Q: What does DFT-PBEsol give for GaAlN2 (P3m1) (at 7.5 GPa)?
A: The change in cell volume is -3.496 %.

Task: estimate the DFT (LDA) result for Nb2CN (Fd-3m, cubic).
Answer: calculated energy gap 0.00 eV

Task: estimate the DFT-PBEsol result for ordered Mg0.4Zn0.6O (I-4m2, tetragonal) (+0.75% axial strain in the [001] direction) (remark: doubtful: the differences between the cells may be largely numerical noise or rounding).
Answer: effective mass of electrons 0.24 m0

Task: estimate the DFT-PBE result for HfZrO4 (I-4m2).
Answer: ΔE_f -3.46 eV per atom

Task: estimate the DFT-PBE result for ordered MoSi0.5Ge1.5 (Pm, monoclinic) (remark: doubtful: it includes the strain energy of another functional's geometry).
Answer: ΔE_f -0.21 eV per atom

Q: What does PBE+U give for perovskite NaCoF3?
A: The mean atomic volume is 12.2 Å^3/atom.
Experiment gives it a volume of 11.83 Å³/atom (293 K, diffraction).

Q: What does PET-MAD-S 1.6 (machine-learned potential) give for TiAlN2 (P-4m2, tetragonal)?
A: The lowest Γ-point phonon frequency excluding acoustic modes (imaginary reported as negative) is 290.1 cm⁻¹.

Q: What does GFN1-xTB (tight binding) give for ordered WS1.5Se0.5 (P-3m1, trigonal) (+2.4% biaxial strain parallel to (0001), zero out-of-plane strain)?
A: The strain energy E_s is 14.07 meV atom⁻¹ and the average in-plane normal stress (+ tensile, − compressive) is 5.113 GPa.

Task: estimate the DFT-PBE result for Zr4Mo5Fe3 (C2/m) (+2% uniaxial strain along [010], other dimensions held).
Answer: net spin moment 0.35 μB per atom

Task: estimate the rSCAN result for Pb2ZrTiO6 (R3m) (+1.6% biaxial strain in the (0001) plane) (remark: doubtful: it includes the strain energy of another functional's geometry).
Answer: strain energy E_s 3.577 meV atom⁻¹

Task: estimate the HSE06@PBE result for ordered RbTa0.5Nb0.5O3 (P4/mmm, tetragonal).
Answer: calculated energy gap 3.33 eV

Q: What does EAM (force field) give for WRe (R-3m, rhombohedral) (at p = 16 GPa)?
A: The enthalpy relative to the CsCl-type phase is -189.2 meV atom⁻¹.

Task: estimate the DFT (LDA) result for MnNiP (P-62m, hexagonal) (biaxially strained by -3.6% in the (0001) plane).
Answer: near-Fermi-level density of states (DOS, window half-width ≈ 0.2 eV) 0.895 states/eV per atom, largest atomic spin magnetic moment 0.004 μ_B, average in-plane normal stress (+ tensile, − compressive) -5.922 GPa and DOS spin polarization near E_F -9.40 %

Task: estimate the DFT-PBEsol result for β-Ga2O3 (C2/m) (+4.5% uniaxial strain along [100], other dimensions held).
Answer: average nearest-neighbour interatomic distance 1.884 Å, shortest Ga–neighbor distance in the first coordination shell 1.855 Å and maximum first-shell bond length around gallium 2.099 Å

Q: What does DFT-PBEsol give for Ba2ZrSnO6 (P4/mmm)?
A: The calculated energy gap is 2.35 eV.
In the lab, BaZr0.5Sn0.5O3 (alloy, Pm-3m) shows a band gap of 4.2 eV (UV-vis diffuse reflectance at room temperature).

Task: estimate the DFT-PBE result for BaCaYTaO6 (F-43m).
Answer: mean atomic volume 15.0 Å^3/atom